TlMnF4 (C2/c) was studied in PBE, where its volume equals 17 A^3/atom.
When MoO3 (Pnma) is measured, the volume is 12.68 Å³/atom (293 K, diffraction). Within r²SCANh, MoO3-II (P21/m) is found to have a volume of 13 A^3/atom.
Within r2SCAN, BaSr2Ag3P3 (P-62m) is found to have a volume of 25 A^3/atom.
Within r²SCAN+rVV10, CoSI (F-43m) is found to have a volume of 22 A^3/atom.
Within r2SCAN, K2TiP2 (I-42d) is found to have a volume of 27 A^3/atom.
When NiTiO3 (R-3) is measured, the volume is 10.11 Å³/atom (diffraction). NiTiO3 (C2) was studied in r²SCAN+U, where its volume equals 11 A^3/atom.
Within HSEsol, defect chalcopyrite HgGa2Se4 is found to have a volume of 25 A^3/atom.
Cs2KAlAs2 (Pccm) was studied in r²SCAN+rVV10, where its volume equals 34 A^3/atom.
Na2FeTeO6 (P2_1/c) was studied in r2SCAN, where its volume equals 11 A^3/atom.
Within r2SCAN, CuCrO(PO4) (C2/c) is found to have a volume of 11 A^3/atom.
TlYZrS6 (C2/m) was studied in r²SCAN+rVV10, where its volume equals 23 A^3/atom.
CoPd2Be2 (I4/mmm) was studied in r2SCAN, where its volume equals 11 A^3/atom.
Mn2FeCo3Si2 (P-4m2) was studied in r²SCAN+rVV10, where its volume equals 11 A^3/atom.
When KNaSO4 (P3m1) is measured, the volume is 13.96 Å³/atom (diffraction). Within r2SCAN, KNaSO4 (Cc) is found to have a volume of 14 A^3/atom.
Within PBE, CuAuI4 (C2/c) is found to have a volume of 42 A^3/atom.
Within r2SCAN, Ti6Ta4N5 (Amm2) is found to have a volume of 13 A^3/atom.
Cs5Na3Se4 (R3) was studied in PBE, where its volume equals 43 A^3/atom.
IrPS (P213) was studied in r2SCAN, where its volume equals 15 A^3/atom.
Within r²SCAN+U, MnFeF6 (P-1) is found to have a volume of 13 A^3/atom.
YBeSi (I-4m2) was studied in r2SCAN, where its volume equals 18 A^3/atom.
Within r²SCAN+U, Li5Al2Mo3O10 (Cmc2_1) is found to have a volume of 9 A^3/atom.
In experiments on CuSe3Br (Pmna), the volume is 24.80 Å³/atom (diffraction). Within HSEsol, CuSe3Br (Pmna) is found to have a volume of 25 A^3/atom.
Within r²SCAN+rVV10, RbTlBr3 (P2_1/c) is found to have a volume of 36 A^3/atom.
half-Heusler YPdSb was studied in r²SCAN+rVV10, where its volume equals 23 A^3/atom.
wurtzite AlP (P63mc) was studied in r2SCAN, where its volume equals 21 A^3/atom.
Within PBE, LaFeSb2 (P4/nmm) is found to have a volume of 25 A^3/atom.
LaPd2BiSb (P4/nmm) was studied in r2SCAN, where its volume equals 24 A^3/atom.
Within r2SCAN, NaInF4 (P2/c) is found to have a volume of 14 A^3/atom.
LuRe2CP (Cmcm) was studied in r2SCAN, where its volume equals 15 A^3/atom.
Within r²SCAN+rVV10, K3GdF6 (P-3m1) is found to have a volume of 17 A^3/atom.
Within r2SCAN, Li3NbS4 (Pmn2_1) is found to have a volume of 18 A^3/atom.
Within r2SCAN, La2Au6Sb3 (R-3m) is found to have a volume of 24 A^3/atom.